DFT results

Formula; Space group; System; Method; Remark; Result; lab value
ZnInGaO4; R3m; neutral In-on-Ga antisite, 28-atom cell; AM05; -; "calculated maximum bandgap in the neighbourhood of the Fermi energy 1.189 eV; calculated energy separation between the highest filled and lowest empty states 1.189 eV"; undoped ZnInGaO4 (R-3m): band gap 3.5 eV (single crystal)
VNiSi(110) surface; #216; 7.8 Å thick film; PBE; -; specific surface energy 1.92 J/m2; -
Ni₃Sn₄(001) surface; #12; 15.0 Å thick film; PET-OMat-S (machine-learned potential); -; specific surface energy 0.85 J/m2; -
IrCoGeSi(001) surface; #4; 9.4 Å thick film; r2SCAN; -; work function Φ 4.73 eV; -
ordered K₂Se₀.₅Te₀.₅(11-20) surface; #166; 11.1 Å thick film; PBEsol; -; "average distance from each atom to its closest neighbor 3.262 Å; film thickness (nucleus to nucleus) 8.411 Å; minimum interatomic distance 3.185 Å"; -
WGeSi(010) surface; #63; 16.1 Å thick film; r2SCAN; doubtful: it includes the strain energy of another functional's geometry; specific surface energy 2.06 J/m2; -
Ag₃In₂BiO₆; #12; Al_In, 1/6 substitution; PET-MAD-S 1.6 (machine-learned potential); -; substitution energy -3.17 eV; -
Sc₆AlGa₃N₁₀; #38; -; PBE; -; heat of formation -1.17 eV/atom; -
alpha-GeSe; #62; 2D form, 1L nanosheet; rev-vdW-DF2; -; E_vac − E_CBM 3.54 eV; GeSe (Pnma): electron affinity 4.27 eV (ionisation energy less the band gap)
FeSb₃ skutterudite; -; Cu_Fe, 1/8 substitution; PBEsol; -; substitution energy -0.07 eV; -
TiSiO₄(010) surface; #65; 6.2 Å thick film; PBE+U; -; E_vac − E_CBM 5.68 eV; -
ordered PtSi₀.₂₅Ge₀.₇₅; #6; -; PET-OMat-S (machine-learned potential); -; "arithmetic mean of the Voigt and Reuss shear moduli 45.96 GPa; polycrystalline Young's modulus (Hill) 125.0 GPa; Poisson's ratio (Voigt–Reuss–Hill average) 0.360"; -
GaS; -; Se_S in a sheet, 1/18 substitution; PBEsol; -; "a-axis lattice constant 3.604 Å; height difference Δz between the highest and lowest atoms 4.803 Å; mean dopant-site bond length (CN = 3) 2.452 Å; areal strain based on area per atom 0.510 %"; -
zinc-blende Si₀.₅Sn₀.₅(110) surface; -; film thickness: 10.6 Å, termination: H; LAK; doubtful: it includes the strain energy of another functional's geometry; surface energy referenced to the bulk and molecular H₂ 0.221 J/m2; -
BiSb; R3m; (11-20) surface, 8.8 Å film; PBE+D3(BJ); -; ionization potential (IP) 4.27 eV; -
Pb₂Sn₂SeS₅; -; 2D form; SCAN; doubtful: it includes the strain energy of another functional's geometry; E_mix (reference: PbSnSe₃ and PbSnS₃ sheets of the same type) 5.453 meV per atom; -
In2AlSb3; P3m1; (11-20) surface, 4.5 Å film; PBE0@PBE; -; E_vac − E_CBM 3.13 eV; -
W₂MoSi₆; #71; As_Si (next to 1 Mo, 5 Si and 4 W), 1/18 substitution; PBE; -; DOS within ~0.4 eV of E_F 0.171 states/eV per atom; -
ordered Hf₀.₅Zr₀.₅O₂(010) surface; #11; 7.1 Å thick film; PBEsol; -; ionization potential (IP) 5.85 eV; -
YGaAlN₃(100) surface; #4; 10.2 Å thick film; PBE; -; "average distance from each atom to its closest neighbor 1.943 Å; film thickness (nucleus to nucleus) 8.609 Å; minimum interatomic distance 1.817 Å"; -
CoPdNi; P3m1; (11-20) surface, 6.5 Å film; PBEsol; -; magnetic moment per atom 0.97 μB per atom; -
CdZnAl₄O₈; #12; -; MACE-MPA-0 (machine-learned potential); -; K_0 186 GPa; -
orthorhombic WTe₂; -; I_Te (site 3 of 4), 1/16 substitution; optB86b-vdW; -; DOS within ~0.4 eV of E_F 0.316 states/eV per atom; -
orthorhombic tridymite (SiO2); C2221; (110) surface, 13.1 Å film; PET-OMAD-S (machine-learned potential); -; specific surface energy 1.80 J/m2; SiO2 (phase not stated): mean surface energy 0.307 J/m² (silica)